Simulation summary

titanium(IV) oxide(B) | r²SCAN (remark: without LO-TO splitting) | maximum zone-center phonon frequency (no LO-TO splitting) 852 1/cm [expt.: TiO2 (C2/m): highest zone-centre phonon = 857 cm⁻¹ (nanostructure, Raman spectroscopy)]